Calculated properties

La₄CoIn [F-43m, #216] / r2SCAN+rVV10 (remark: the magnetic order is undecided) / max. atomic moment: 0.26 Bohr magnetons / magnetic polarization J: 0.00 T / magnitude of the spin polarization at the Fermi level: 8 % / energy of the lowest non-ferromagnetic order relative to the ferromagnetic state: 1 meV per magnetic atom
LiAlSi [F-43m, #216] / r²SCAN / inverse absorption coefficient α⁻¹ at 30.4 nm from time-dependent density functional theory: 485.9 nm / inverse absorption coefficient α⁻¹ at 58.4 nm from time-dependent density functional theory: 144.8 nm / R(30.4 nm) from TDDFT: 0.08 % / R(58.4 nm) from TDDFT: 2.4 % / ratio of the absorption depth at 30.4 nm to that at 58.4 nm: 3.4
La₂Zn₃Al₆ [P-62m, #189] / r²SCAN / width of the photon-energy interval showing hyperbolic behaviour: 0.00 eV / chroma in the L*a*b* color space: 2 / L*: 83 / color coordinate a*: 2 / b* (yellowness/blueness): -1 / lowest plasma energy ħω_p over all polarisations: 2.90 eV
sulfur dioxide [Aea2, #41] / HSE06 / theoretical minimum direct band gap: 4.87 eV
HgPo [Fm-3m] / r2SCAN+rVV10 / cell volume per atom: 29.8 A^3/atom [expt.: volume = 30.52 Å³/atom (diffraction)]
Na2PbBr4 [Cmmm] / HSEsol (remark: without LO-TO splitting) / highest phonon wavenumber at q = 0 (without LO–TO splitting): 174 cm⁻¹
Cu₂MgIn₂S₅ [Cm, #8] / r2SCAN+rVV10 / E_form: -0.82 eV per atom
fluorite-type PtGa₂ [Fm-3m, #225] / r²SCAN / shear modulus μ: 23 GPa / Young modulus: 66 GPa
Os2TaAl [Fm-3m], gap: HSE06, wavelength: 365, period: 100, width: 30, height: 200 / Meep, on r2SCAN / WGP transmittance at 365 nm: 38 %
Ti₃SnO₈ [P2/m, #10] / G0W0 with spin-orbit coupling / theoretical Eg: 3.56 eV
Li₅Cu₂Fe₅O₁₂ [Imm2, #44] / r2SCAN+U+rVV10 / max. atomic moment: 3.91 Bohr magnetons / magnetic polarization J: 0.00 T / energy of the lowest non-ferromagnetic order relative to the ferromagnetic state: -117 meV per magnetic atom
Zr₂Ti₂N₃(201) surface [C2/m, #12] / r²SCAN / E_vac − EF: 3.36 eV
RbY(TeO3)2 [Pnma] / r²SCAN / E_form: -2.04 eV per atom
Sc₃InSe₆ [R3, #146] / r2SCAN0 / cell volume per atom: 24.4 A^3/atom
Sr4MnAs4 [P42/nmc] / r²SCAN / cell volume per atom: 29.3 A^3/atom
B3 calcium oxide / HSE06 (remark: without LO-TO splitting) / highest phonon wavenumber at q = 0 (without LO–TO splitting): 378 cm⁻¹ [expt.: CaO (Fm-3m): highest zone-centre phonon = 311 cm⁻¹]
Sr₂PCl [R-3m, #166] / r2SCAN+rVV10 / shear modulus μ: 23 GPa / Young modulus: 57 GPa
LiDyW2O8 [P2/c] / HSE06 (remark: without LO-TO splitting) / highest phonon wavenumber at q = 0 (without LO–TO splitting): 944 cm⁻¹
CuBe₂GaSe₄(111) surface [I-42m, #121] / r²SCAN (remark: may be polar) / surface energy: 0.68 J/m2
Sr₂NiIr₂ [P4/mbm, #127] / r2SCAN, with independent particles / extinction coefficient k of the film at 193 nm: 1.77 / optical constant n of the film at a wavelength of 193 nm: 1.05 / thickness for OD 3 at 193 nm: 64 nm
Au₂ZnAl₂(102) surface [Pmmn, #59] / r²SCAN / surface energy: 0.96 J/m2
WZ indium phosphide / G0W0 with spin-orbit coupling / theoretical Eg: 1.44 eV [expt.: InP (P63mc): band gap = 1.42 eV (nanostructure, 300 K, photoluminescence)]
KSnAs(0001) surface [P6₃mc, #186] / r2SCAN+rVV10 (remark: may be polar) / surface energy: 0.51 J/m2
Ca₃PbSe₄ [Pm-3m, #221] / r2SCAN+rVV10 / r2SCAN-BTE phonon thermal conductivity at room temperature, maximised over all directions: 7.34 W/m-K